First-principles data

r²SCAN+SOC run on Cu2Sn (P-3m1) finished: enthalpy of formation = 0.22 eV atom⁻¹
r²SCAN run on KNbO3 (Amm2), +0.8% biaxial strain in the (010) plane finished: cell volume per atom = 13.2 Å3/atom [experiment: unstrained KNbO3 (Amm2): volume 12.94 Å³/atom (diffraction)]
GGA-PBEsol run on Ba3Ga2O6 (I4/mmm) finished: calculated bandgap = 0.94 eV
HSE run on ScPdCu (I4mm) (remark: doubtful: it includes the strain energy of another functional's geometry) finished: enthalpy of formation = -0.68 eV atom⁻¹